{"formula": "L12 Fe3Ge", "case": "uniaxial strain ε = -1.5% along [110]", "xc": "PET-OMat-S (machine-learned potential)", "mean atomic volume [Å3/atom]": 12, "observed": "unstrained Fe3Ge (P63/mmc): volume 12.21 Å³/atom (diffraction)"}
{"formula": "GaAlCu2S4", "sg": "I-4, no. 82", "case": "(001)-plane biaxial strain: -3%", "xc": "DFT-PBE", "average electron effective mass [m0]": 0.18}
{"formula": "Cd6B2C3O3", "sg": "Pmm2, no. 25", "xc": "MACE-MPA-0 (machine-learned potential)", "remark": "without LO-TO splitting", "highest phonon wavenumber at q = 0 (without LO–TO splitting) [cm⁻¹]": 1469}
{"formula": "Al2GaInP4", "sg": "Cm, no. 8", "xc": "GFN1-xTB (tight binding)", "mean atomic volume [Å3/atom]": 23}
{"formula": "VTi3O8", "sg": "C2/m, no. 12", "case": "uniaxial strain ε = -1.5% along [010]", "xc": "DFT-PBEsol", "mean atomic volume [Å3/atom]": 10}
{"formula": "ZnTiIr2", "sg": "Fm-3m", "case": "-2.4% biaxial strain in the (111) plane", "xc": "PW91", "remark": "doubtful", "mean density of states in a window of roughly ±0.2 eV centred on EF [states/eV per atom]": 0.099}
{"formula": "Ge4NF4Cl", "case": "2D sheet", "xc": "HSE06@PBE", "remark": "doubtful", "EA [eV]": 1.9}
{"formula": "NbTaLi2O6", "sg": "R-3, no. 148", "xc": "DFT-PBEsol", "Debye temperature from elastic constants [K]": 609.0}
{"formula": "AlGaIn2O6", "sg": "P-6m2, no. 187", "case": "(0001)-plane biaxial strain: -1%", "xc": "MACE-MPA-0 (machine-learned potential)", "remark": "without LO-TO splitting", "highest phonon wavenumber at q = 0 (without LO–TO splitting) [cm⁻¹]": 680}
{"formula": "AgIn", "sg": "P-6m2", "case": "+0.75% uniaxial strain along [11-20]", "xc": "RPBE", "mean atomic volume [Å3/atom]": 22}
{"formula": "Mo3WO12", "case": "2D sheet, uniaxially strained in-plane by +2%, normal to a shortest lattice vector", "xc": "HSEsol", "calculated bandgap energy [eV]": 1.0}
{"formula": "K3TaNb2O9", "sg": "P4mm", "case": "+2% uniaxial strain along [110]", "xc": "MACE-MPA-0 (machine-learned potential)", "E_strain [meV atom⁻¹]": 3.703, "tension-positive uniaxial stress [GPa]": 4.422}
{"formula": "Ba2TiPbO6", "sg": "P4/mmm", "case": "at 7.5 GPa", "xc": "DFT-r2SCAN", "calculated Eg^dir [eV]": 1.237}
{"formula": "KMgSb", "sg": "P4/nmm", "xc": "WC", "mean atomic volume [Å3/atom]": 31, "observed": "volume 31.65 Å³/atom (diffraction)"}
{"formula": "body-centered cubic Nb", "xc": "GFN1-xTB (tight binding)", "G_VRH [GPa]": 33.96, "Young's modulus (Voigt–Reuss–Hill average) [GPa]": 91.63, "elastic tensor component C11 [GPa]": 142.3, "elastic tensor component C12 [GPa]": 80.74, "elastic tensor component C44 [GPa]": 36.24, "observed": "shear modulus 37.5 GPa (bcc, polycrystal, 298 K), Young's modulus 103.4 GPa (298 K), C11 245.6 GPa (single crystal, 300 K), C12 134 GPa (single crystal, 298 K, adiabatic), C44 28.7 GPa (bcc, 298 K)"}
{"formula": "MgCd3Te2Se2", "sg": "Pm, no. 6", "xc": "DFT-PBEsol", "heat of formation [eV per atom]": -0.6}
{"formula": "LiCuTi4S8", "sg": "F-43m", "case": "+2% uniaxial strain along [111]", "xc": "DFT-r2SCAN", "remark": "doubtful", "mean density of states in a window of roughly ±0.4 eV centred on EF [states/eV per atom]": 0.480}
{"formula": "SnTa3S6", "sg": "P63/mcm, no. 193", "case": "(11-20)-plane biaxial strain: -1%", "xc": "DFT-PBEsol", "mean atomic volume [Å3/atom]": 20}
{"formula": "Zn2HfGeO6", "sg": "R3", "xc": "optB86b-vdW", "remark": "doubtful: it includes the strain energy of another functional's geometry", "heat of formation [eV per atom]": -2.3}
{"formula": "Co4ScSi", "sg": "P-6m2, no. 187", "xc": "MACE-MPA-0 (machine-learned potential)", "remark": "without LO-TO splitting", "highest phonon wavenumber at q = 0 (without LO–TO splitting) [cm⁻¹]": 404}
{"formula": "ReTa", "sg": "Cmmm, no. 65", "case": "uniaxial strain ε = +1% along [010]", "xc": "DFT (LDA)", "remark": "without LO-TO splitting", "highest phonon wavenumber at q = 0 (without LO–TO splitting) [cm⁻¹]": 210}
{"formula": "Ni2CoSi6", "sg": "I4/mmm, no. 139", "xc": "DFT-PBE", "mean atomic volume [Å3/atom]": 13}
{"formula": "PbSiSb2", "sg": "P3m1, no. 156", "xc": "DFT-PBEsol", "heat of formation [eV per atom]": 0.3}
{"formula": "L12 Pt3Fe", "sg": "Pm-3m", "xc": "DFT-PBE", "remark": "not the ground state", "wavenumber of the lowest-lying optical phonon at the Brillouin zone centre (negative if imaginary) [cm⁻¹]": 102.3}